At the r2SCAN level, ZrNb2VN4 (P2/m, no. 10) (without spin polarization) shows a volume of 10.6 Å³ per atom.
According to HSE06, MgLaNi2As2 (P-3m1) has a volume of 17.1 Å³ per atom.
According to r2SCAN, Ag2CdSnTeS2Se (Cm, no. 8) (ε_[010] = +1.2%, uniaxial) has a volume of 27.6 Å³ per atom.
According to r2SCAN, VCrPt6 (P4/mmm, no. 123) has a volume of 14.8 Å³ per atom.
At the SevenNet-l3i5 (machine-learned potential) level, ScInS2 (R3m, no. 160) (at 1 gigapascals) shows a volume of 22.2 Å³ per atom.
According to r2SCAN, SrCaMg4O6 (C2/m, no. 12) has a volume of 11.8 Å³ per atom.
According to PET-MAD-S 1.6+D3(BJ) (machine-learned potential), C6HBr2N3O6 (C2) (at 4.5 GPa) has a volume of 11.7 Å³ per atom. Measurements on C6HBr2N3O6 (C2) at ambient pressure find a volume of 14.61 Å³/atom (296 K, diffraction).
According to PET-OMat-S (machine-learned potential), V4Mo3Ni (P4/mmm, no. 123) has a volume of 14.0 Å³ per atom.
At the PET-OMat-S (machine-learned potential) level, InGaSe2 (P4_2/m, no. 84) shows a volume of 39.1 Å³ per atom.
According to PBEsol, MgHg2Zn3Te6 (Pmm2, no. 25) (at 4 gigapascals) has a volume of 28.7 Å³ per atom.
According to r²SCAN+rVV10, C4H16Cl4FeN2 (P21/c) has a volume of 11.1 Å³ per atom. When C4H16Cl4FeN2 (P21/c) is measured, the volume is 11.92 Å³/atom (173 K, diffraction).
At the PBEsol level, RuRh2Al3 (P4/mmm, no. 123) shows a volume of 13.1 Å³ per atom.